Computed values

With LDA, we obtain for LaIr2Al3 in P6/mmm a volume of 17.4 Å³ per atom. Calculations on YZrAg4 in Cmmm, #65 with PBEsol yield a formation energy of -0.21 eV per atom. Calculations on WC-type molybdenum monocarbide with r²SCAN+rVV10 yield a density of states within about 0.2 eV of the Fermi level of 0.195 states/eV per atom and a mean Fermi velocity of 5.879 10⁵ m/s. Calculations on ordered MnSe0.125Te0.875 in P3m1, #156 (on the lattice of Zn8SeTe7) with LDA yield a density of states within about 0.4 eV of the Fermi level of 0.735 states/eV per atom, a spin polarisation near the Fermi level of -68.59 % and a largest spin moment on one atom of 4.730 μB. Calculations on CdS in R3m with SG4 (remark: without LO-TO splitting) yield a highest zone-center phonon of 294 cm⁻¹. In experiments on CdS (F-43m), the highest zone-centre phonon is 246 cm⁻¹ (film, 4.1 nm, 100 K, in situ resonant Raman). With PET-OMAD-S (machine-learned potential), we obtain for Pb4CdSTe4 in R-3m, #166 (+1.6% biaxial strain in the (0001) plane, other dimensions held) an energy relative to the unstrained cell of 4.426 meV/atom and a mean in-plane stress, positive in tension of 1.425 GPa. Calculations on Ti2VMoN2 in Imm2, #44 with PET-OMAD-S (machine-learned potential) yield a bulk modulus of 198 GPa. With PBEsol, we obtain for Mg3BeH4F4 in C2 (remark: doubtful) a hole mass (harmonic mean over directions) of 2.679 m_e.